Computed values

[PET-MAD-S 1.6 (machine-learned potential)] Cd6S2TeSe3 (space group Cm): transverse elastic wave velocity in the polycrystal = 1.679 km/s, Debye characteristic temperature from elastic data = 184.0 K
[r2SCAN] TiTaCN (space group Imm2): heat of formation = -0.83 eV atom⁻¹
[CAM-B3LYP] AlLiSe₂ (space group I4̄2d): theoretical Eg^dir = 6.808 eV [expt.: AlLiSe2 (Pna21): band gap = 3.6 eV (powder, optical band gap)]
[PBEsol] AgPdCaSi₂ (space group I4̄m2): ρ0λ within the basal plane = 13.72 10⁻¹⁶ Ω m², ρλ along the c-axis = 9.457 10⁻¹⁶ Ω m², Hill-averaged Poisson ratio = 0.313, polycrystalline longitudinal sound velocity = 5.337 km/s, transverse elastic wave velocity in the polycrystal = 2.784 km/s, Debye characteristic temperature from elastic data = 355.7 K
[PET-OMAD-S (machine-learned potential)] Cd₂GeSiAs₃P (space group P1): Voigt–Reuss–Hill shear modulus = 30.73 GPa, polycrystalline Young's modulus (Hill) = 79.68 GPa, ω_max(Γ) of the simulation cell = 434.2 cm-1, ΔE_mix vs. I4̄ Cd₂GeSiP₄ and I4̄ Cd₂GeSiAs₄ = 1.256 meV per atom, Hill-averaged Poisson ratio = 0.296, polycrystalline longitudinal sound velocity = 4.556 km/s
[HSE06] RbClF (space group I4/mmm), on the lattice of CsClF: theoretical VBM–CBM gap = 4.55 eV
[LDA] CdRb₂F₄ (space group I4/mmm): stiffness matrix element C13 = 33.49 GPa, stiffness matrix element C33 = 100.8 GPa, stiffness matrix element C44 = 11.38 GPa, Hill-averaged Poisson ratio = 0.346, polycrystalline longitudinal sound velocity = 4.085 km/s, transverse elastic wave velocity in the polycrystal = 1.982 km/s
[PBEsol] IrMoNbZr (space group F4̄3m): K0 = 227 GPa
[LDA] Al₂CuSe₄ (space group I4̄2m): volume per atom = 22.4 Å³/atom
[r2SCAN+D3(BJ)] NbWS₂Se₂ (space group Amm2): volume per atom = 19.9 Å³/atom
[PET-OMat-S (machine-learned potential)] SrGa2Si2 (space group P-3m1): heat of formation = -0.22 eV atom⁻¹
[HSE06+D3(BJ)] In₂BiSbTe₆ (space group Cm), +6.75% shear strain between [100] and [010]: total energy per atom referenced to zero strain = 6.207 meV per atom, shear stress component = 0.942 GPa
[PBEsol] Ag2In2SeSTe2 (space group C2): Voigt–Reuss–Hill shear modulus = 14.04 GPa, polycrystalline Young's modulus (Hill) = 38.29 GPa, ω_max(Γ) of the simulation cell = 279.4 cm-1, ΔE_mix vs. I212121 AgInSeTe and I212121 AgInSTe = -0.793 meV per atom, Hill-averaged Poisson ratio = 0.363, polycrystalline longitudinal sound velocity = 3.356 km/s
[r2SCAN] InCuTi (space group P6₃/mmc): lowest q = 0 optical phonon frequency ν_opt (minus sign if imaginary) = 78.74 cm-1
[PBEsol] SnMg₂SiN₄ (space group I4̄2m): me* = 0.23 m_0
[r2SCAN] PbIn₂HgBr₄ (space group C2/m): harmonic average of the effective mass of holes over crystal directions = 0.633 m_0
[r2SCAN+D3(BJ)] Ga₂TeS (space group R3m), at 1 GPa: ΔV/V = -3.167 %
[r2SCAN+D3(BJ)-ATM] RhSrO₆I (space group P312): volume per atom = 13.9 Å³/atom
[HISS+SOC] As₅P₃ (space group P3m1), +2% uniaxial strain along [11-20]: near-Fermi-level density of states (DOS, window half-width ≈ 0.2 eV) = 0.053 states/eV per atom
[LDA] CoZr₅ (space group P4/mmm): near-Fermi-level density of states (DOS, window half-width ≈ 0.2 eV) = 1.142 states/eV per atom
[HSE06] Ti2CuZn (space group Cmmm): near-Fermi-level density of states (DOS, window half-width ≈ 0.4 eV) = 0.466 states/eV per atom, spin polarization P close to the Fermi level = -0.28 %, ω_max(Γ) of the simulation cell = 252.8 cm-1, largest local magnetic moment (spin contribution) = 0.822 μB
[DD-RSH-CAM] LaNa₂AgI₆ (space group R3), on the lattice of KNa2LaI6: theoretical VBM–CBM gap = 5.43 eV
[r2SCAN] Al₃PtNb₂ (space group Cmmm): lattice parameter a = 3.634 angstrom, lattice constant b = 12.27 angstrom, c-axis length = 4.279 angstrom, calculated density = 8.041 g/cm^3, mean nearest-neighbour (NN) spacing = 2.708 angstrom, d_min(Pt–first shell) = 2.687 angstrom
[r2SCAN] Nb₂WTaC₄ (space group Pmm2), on the lattice of TaWMo2C4: electrical resistivity at 300 K = 50.2 uOhm cm
[PBEsol] Ru₆MoTi (space group P4/mmm) (remark: without LO-TO splitting): ω_max(Γ) = 230 cm-1
[BEEF-vdW] CsRbK2Cl4 (space group P2/m): Voigt–Reuss–Hill shear modulus = 7.95 GPa, polycrystalline Young's modulus (Hill) = 20.24 GPa, Hill-averaged Poisson ratio = 0.272, polycrystalline longitudinal sound velocity = 3.235 km/s, transverse elastic wave velocity in the polycrystal = 1.810 km/s
[HISS] SnIrRhHf (space group F4̄3m): volume per atom = 16.7 Å³/atom
[PBEsol] Ti₂NbCN₂ (space group Amm2): lowest q = 0 optical phonon frequency ν_opt (minus sign if imaginary) = 56.51 cm-1
[PBEsol] Sn₂CaSr₅O₂ (space group I4/mmm): heat of formation = -1.60 eV atom⁻¹
[r2SCAN+SOC] InGaNAs (space group Pmn2₁), -3% biaxial strain in the (001) plane, other dimensions held: near-Fermi-level density of states (DOS, window half-width ≈ 0.2 eV) = 0.014 states/eV per atom, total energy per atom referenced to zero strain = 24.66 meV per atom, average in-plane stress (tensile positive) = -7.517 GPa
[LDA] TiZrN₂ (space group P6̄m2): volume per atom = 10.3 Å³/atom
[PBEsol] SrMg2Zr2O7 (space group Imm2): harmonic average of the effective mass of holes over crystal directions = 1.634 m_0, Voigt–Reuss–Hill shear modulus = 71.96 GPa, polycrystalline Young's modulus (Hill) = 185.6 GPa, Hill-averaged Poisson ratio = 0.289, polycrystalline longitudinal sound velocity = 7.153 km/s